## BaCoO₆PbU in I4̄m2
PBEsol+U results
remark: doubtful
mean atomic volume: 14 Å^3/atom

## Co-Ni compound CoNi₄ in R3̄m, +1.2% axial strain in the [0001] direction
SevenNet-l3i5 (machine-learned potential) results
mean atomic volume: 11 Å^3/atom

## Cl₂OS in P2₁/c
r2SCAN+D3(BJ) results
remark: doubtful
hole eff. mass (directional harmonic avg.): 4.413 m0

## C₄H₆N₂S₃ in P2₁/c
rVV10 results
mean atomic volume: 12 Å^3/atom
experimental value: volume 12.83 Å³/atom (295 K, diffraction)

## C₂N₂Te₃ in Pnma
r2SCAN+D3(BJ) results
d_max from Te to its first coordination shell: 2.730 Å

## CdO (cadmium oxide) in Fm3̄m, ε_biax = -1% in the (110) plane
LDA results
calculated E_g: 0.0 eV
experimental value: unstrained CdO (Fm-3m): optical gap 2.3 eV

## Ta2Mn3Al in P4/mmm
MACE-MPA-0 (machine-learned potential) results
mean atomic volume: 14 Å^3/atom

## Cr-Ir compound CrIr₇ in Fm3̄m, ε_biax = -1.5% in the (111) plane
HSE06 results
net magnetization: 0.2 Bohr magnetons per atom

## BeZn4Se5 in I-4
PET-OMAD-S (machine-learned potential) results
Hill shear modulus: 31.81 GPa
E_VRH: 81.95 GPa
elastic tensor component C11: 99.35 GPa
elastic tensor component C12: 42.77 GPa
elastic tensor component C13: 51.10 GPa
elastic tensor component C33: 91.93 GPa

## Si7C in Pm, +3% biaxial strain in the (100) plane
Tersoff (force field) results
E_strained − E_unstrained: 22.88 meV atom⁻¹
average in-plane stress (tensile positive): 6.891 GPa

## Mg-Zn-La-Sn compound MgZnLa₂Sn₂ in Immm
r2SCAN+SOC results
D(E) averaged from about 0.2 eV below to about 0.2 eV above E_F: 0.459 states/eV per atom

## ZrMoCrN3 in Imm2
HSE06 results
remark: doubtful: it includes the strain energy of another functional's geometry
ΔE_f: -0.4 eV/atom

## BeMg₃S₂Se₂ in R3m, ε_biax = -0.75% in the (101̄0) plane
rSCAN results
m_e*: 0.27 m0

## BaCu₂P₂ (barium copper phosphide) in I4/mmm, ε_biax = +1.2% in the (100) plane
r2SCAN results
unit cell dimension c: 12.17 Å
crystal density: 5.537 g/cm^3
average nearest-neighbor distance: 2.546 Å
smallest first-neighbour distance of barium: 3.370 Å
d_max from Ba to its first coordination shell: 3.664 Å
out-of-plane strain normal to (100): -0.632 %

## Pb2SSe, sheet, +1.6% biaxial strain in its plane
LDA results
remark: doubtful
E_vac − E_VBM: 4.6 eV

## Ag-Cu-Sn compound Ag₈CuSn₃ in P3m1
r2SCAN+D3(BJ) results
remark: doubtful
D(E) averaged from about 0.4 eV below to about 0.4 eV above E_F: 0.343 states/eV per atom